Computed values

Q: What does MACE-MPA-0 (machine-learned potential) give for Co₅Cu₂Ag₇ intermetallic (P4/mmm) (remark: without LO-TO splitting)?
A: The highest phonon wavenumber at q = 0 (without LO–TO splitting) is 192 1/cm.

Q: What does HSE06 hybrid DFT give for ZnWN₂ (zinc tungsten nitride) (P6₃/mmc) (remark: without LO-TO splitting)?
A: The highest phonon wavenumber at q = 0 (without LO–TO splitting) is 772 1/cm.

Task: estimate the SevenNet-l3i5 (machine-learned potential) result for LaBi2 (Cmmm) (remark: without LO-TO splitting).
Answer: highest phonon wavenumber at q = 0 (without LO–TO splitting) 105 1/cm

Q: What does GGA-PBEsol give for Y₃Tl intermetallic (Pm3̄m) (+1.5% biaxial strain in the (111) plane) (remark: without LO-TO splitting)?
A: The highest phonon wavenumber at q = 0 (without LO–TO splitting) is 171 1/cm.

Task: estimate the SevenNet-l3i5 (machine-learned potential) result for SrTiSb (strontium titanium antimonide) (I4/mmm) (remark: doubtful: it relaxed to a cell whose proportions differ from the given one's by over 8%; without LO-TO splitting).
Answer: highest phonon wavenumber at q = 0 (without LO–TO splitting) 170 1/cm

Q: What does PET-MAD-S 1.6 (machine-learned potential) give for NaHgS (sodium mercury sulfide) (C2/m) (remark: without LO-TO splitting)?
A: The highest phonon wavenumber at q = 0 (without LO–TO splitting) is 342 1/cm.

When CBrN (Pmmn) at ambient pressure is measured, the highest zone-centre phonon is 2190 cm⁻¹ (polycrystal, 78 K, Raman).
Task: estimate the r2SCAN+D3(BJ) result for CBrN (P4/nmm) (at 0.5 GPa) (remark: without LO-TO splitting).
Answer: highest phonon wavenumber at q = 0 (without LO–TO splitting) 2244 1/cm

Q: What does MACE-MPA-0 (machine-learned potential) give for Zr₂OsSi₂ (zirconium osmium silicide) (C2/m) (remark: without LO-TO splitting)?
A: The highest phonon wavenumber at q = 0 (without LO–TO splitting) is 437 1/cm.

Q: What does r2SCAN meta-GGA give for Cs₂PoI₆ (Fm3̄m) (remark: without LO-TO splitting)?
A: The highest phonon wavenumber at q = 0 (without LO–TO splitting) is 137 1/cm.

Q: What does MACE-MPA-0 (machine-learned potential) give for MgRuIrSn intermetallic (F4̄3m) (remark: without LO-TO splitting)?
A: The highest phonon wavenumber at q = 0 (without LO–TO splitting) is 270 1/cm.

Q: What does r2SCAN meta-GGA give for YAgSe₂ (yttrium silver selenide) (P4̄2₁m) (remark: without LO-TO splitting)?
A: The highest phonon wavenumber at q = 0 (without LO–TO splitting) is 197 1/cm.

Task: estimate the PET-OMat-S (machine-learned potential) result for Ti₂Au₃ intermetallic (Cmcm) (remark: without LO-TO splitting).
Answer: highest phonon wavenumber at q = 0 (without LO–TO splitting) 224 1/cm

Q: What does vdW-DF-C09 give for Cd₂GeO₄ (I4/mmm) (remark: without LO-TO splitting)?
A: The highest phonon wavenumber at q = 0 (without LO–TO splitting) is 739 1/cm.

Q: What does MACE-MPA-0 (machine-learned potential) give for FePt₃Ni₁₂ intermetallic (P4/mmm) (remark: without LO-TO splitting)?
A: The highest phonon wavenumber at q = 0 (without LO–TO splitting) is 251 1/cm.

Task: estimate the rVV10 result for CH3N3O2Se (P-1) (at 6 GPa) (remark: without LO-TO splitting).
Answer: highest phonon wavenumber at q = 0 (without LO–TO splitting) 3143 1/cm

Task: estimate the PET-OMat-S (machine-learned potential) result for VRh intermetallic (Pmma) (remark: without LO-TO splitting).
Answer: highest phonon wavenumber at q = 0 (without LO–TO splitting) 229 1/cm